First-principles data

LAK gives a two-dimensional crystal of HfS12Sn4Zr an electron affinity of 5.53 eV.

PBE predicts that CrFeLuO4 in R3m (+1.2% uniaxial deformation along [0001]) has a net magnetic moment μ of 1.07 Bohr magnetons per atom.

PBEsol gives NiS3 in Pmmm (remark: doubtful) an avg. Fermi velocity vF of 6.403 10⁵ m/s.

PBEsol predicts that CuNi2Sn in Pm-3m (remark: doubtful: it includes the strain energy of another functional's geometry) has a total energy with respect to the Fm-3m-ordered phase of 113.1 meV/atom.

LDA gives a sheet of In2SeS (remark: doubtful) an electron affinity of 4.53 eV.

GFN1-xTB (tight binding) predicts that AlGa3N4 in Pm has a volume per atom of 12.8 Å³ per atom.

PBE predicts that CuO2Zn in P-4m2 has a ΔEf of -0.93 eV per atom.

PBE predicts that NiCo2S4 in Fd-3m (-3% uniaxial strain along [001]) has a density of electronic states g(E) within roughly 0.4 eV on either side of the Fermi level of 0.526 states/eV per atom.

PBE+D3 predicts that Au5CuSn6 in P-3m1 (biaxial ε∥ = +0.8%, (0001) plane) has a density of electronic states g(E) within roughly 0.4 eV on either side of the Fermi level of 0.340 states/eV per atom.

GFN1-xTB (tight binding) predicts that Bi8InLiTe14 in P2/m (uniaxially strained by -4.5% along [010], zero transverse strain) has an E_strained − E_unstrained of 18.20 meV/atom and a uniaxial stress σ (positive in tension) of -4.577 GPa.

PET-MAD-S 1.6 (machine-learned potential) predicts that HfPb3S9Zr2 in Cmmm has a volume per atom of 25.2 Å³ per atom.

optB88-vdW gives rock salt zirconium nitride a volume per atom of 12.1 Å³ per atom. As measured, ZrN (Fm-3m) has a volume of 11.99 Å³/atom (diffraction).

optB88-vdW predicts that Mo3S8W in Imm2 (biaxial ε∥ = -1.5%, (010) plane) has a volume per atom of 18.2 Å³ per atom.

LAK gives BaO8SrW2 in I-4 (biaxial ε∥ = +2.25%, (001) plane) an E_strained − E_unstrained of 5.277 meV/atom and an average in-plane stress (σxx + σyy)/2 (tensile > 0) of 2.567 GPa.

PBEsol gives Cu3Pd3Sn2 in R3m a volume per atom of 14.9 Å³ per atom.

PBE predicts that Mg3ZnO4 in Cmmm has a calculated Eg of 3.13 eV.

PBE gives CFeNb in Pmma a largest local magnetic moment (spin contribution) of 1.190 Bohr magnetons.

LDA predicts that Mn5Si3-type Zr5Si3 in P63/mcm has a crystallographic density Dx of 6.073 g/cm^3, a nearest-neighbor distance averaged over all atoms of 2.712 Å, an a-axis lattice constant of 7.894 Å, a unit cell dimension c of 5.475 Å and a Zr-site bond distance averaged over the first neighbor shell of 2.802 Å. As measured, it has a density of 5.9 g/cm³ and a = 7.885 Å (hexagonal).

LDA gives InKO6Ti2 in P4/mmm (at 5 gigapascals) a calculated direct band gap of 0.697 eV.

PET-OMat-S (machine-learned potential) predicts that Re2Pt2SnSb in R3m has a volume per atom of 20.1 Å³ per atom.

r²SCAN gives Al2GaInP4 in Pm an electron band mass of 0.28 m₀.

PBE+D4 gives CaNaO2 in P4/mmm (remark: doubtful) a density of electronic states g(E) within roughly 0.4 eV on either side of the Fermi level of 1.069 states/eV per atom and a highest Γ-point phonon frequency of the simulation cell of 458.4 cm^-1.

RPBE predicts that tungsten has a density of electronic states g(E) within roughly 0.2 eV on either side of the Fermi level of 0.453 states/eV per atom and an avg. Fermi velocity vF of 8.232 10⁵ m/s.

rev-vdW-DF2 predicts that O8Ti3Zr in P-4m2 (biaxial ε∥ = -3.6%, (110) plane) has an electron band mass of 0.62 m₀.

MACE-MPA-0 (machine-learned potential) predicts that B5InN6 in P3m1 has a ΔEf of -0.64 eV per atom.

LDA predicts that AlAs in Pa-3 has a volume per atom of 20.5 Å³ per atom. As measured, AlAs (F-43m) has a volume of 22.67 Å³/atom (diffraction).

r²SCAN predicts that Heusler Co2MnTi in Fm-3m (remark: doubtful) has a θD^el of 515.4 K.

LDA predicts that GeSi11 in Pmm2 (+2% uniaxial deformation along [010]) has a calculated direct band gap of 0.274 eV.

HSE06 gives GeSi3O8 in P2/m a calculated Eg of 5.78 eV.

LDA (VWN) gives Al3As2P in I-4m2 (remark: doubtful) an electron band mass of 0.33 m₀.

WC predicts that yttrium dialuminide in Fd-3m has a density of electronic states g(E) within roughly 0.2 eV on either side of the Fermi level of 0.640 states/eV per atom.

PBEsol predicts that B1 barium selenide has a volume per atom of 35.1 Å³ per atom. Experiment gives it a volume of 35.94 Å³/atom (diffraction).